Computed values

Crystal  Space group  System  Theory  Remark  Result  lab value
Ge2Si3  R3m  -  PET-MAD-S 1.6 (machine-learned potential)  -  lowest optical phonon at the zone centre (negative if imaginary) 58.80 cm⁻¹  -
VRu2  Immm  -  HSE06  -  calculated band gap 0.00 eV  -
Sb2Ti4O11  C2/m  -  HSE06  -  mean distance from Sb to its 5 nearest neighbours 2.272 Å  -
Sn2ZrF8  C2/m  -  DD-r²SCANH+SOC  -  calculated smallest direct gap 6.751 eV  -
HfRu2In  P4/mmm  -  PBEsol  -  bulk modulus 204 GPa  -
InCu  P63/mmc  at 10 GPa  r²SCAN+SOC  -  density of states within about 0.2 eV of the Fermi level 0.406 states/eV per atom; mean Fermi velocity 10.79 10⁵ m/s  -
Mg3ZnO4  Cmmm  at 8 GPa  PBEsol  -  volume 9.0 Å³ per atom  -
Sr2PdCu  R3m  -3% biaxial strain in the (11-20) plane  CHGNet 0.3.0 (machine-learned potential)  without LO-TO splitting  top optical phonon 163 cm⁻¹  -
BiScF6  R-3  -  PBEsol  -  elastic constant C33 34.32 GPa; elastic constant C44 18.04 GPa; Poisson's ratio (Hill average) -0.068; longitudinal speed of sound in a polycrystal 2.568 km/s; transverse speed of sound in a polycrystal 1.872 km/s; elastic Debye temperature 225.4 K  -
K2ThSnSe2S2  P2/m  -  PBEsol  -  transverse speed of sound in a polycrystal 2.132 km/s; elastic Debye temperature 229.7 K  -
Cd5S3Te2  I-4m2  -1.5% uniaxial strain along [001]  PET-OMAD-S+D3(BJ) (machine-learned potential)  without LO-TO splitting  top optical phonon 287 cm⁻¹  -
3R-WS2  R3m  -1.6% uniaxial strain along [1-100]  GFN1-xTB (tight binding)  doubtful: it relaxed to a cell whose proportions differ from the given one's by over 8%; without LO-TO splitting  top optical phonon 449 cm⁻¹  WS2 (P63/mmc): highest zone-centre phonon = 438 cm⁻¹ (at 300 K, by infrared reflectance, on a pressed pellet)
GeF4  I-43m  at 3 GPa  MACE-MPA-0+D3(BJ) (machine-learned potential)  -  lowest optical phonon at the zone centre (negative if imaginary) 146.4 cm⁻¹  -
Zr5Ta  P-62m  -  OFR2  -  volume 22.0 Å³ per atom  -
GaAl3N4  P-4m2  +1% biaxial strain in the (100) plane  r2SCAN  without LO-TO splitting  top optical phonon 828 cm⁻¹  -
TiPt2O6  P-31m  on the lattice of HfPt2O6  r2SCAN  -  calculated band gap 1.00 eV  -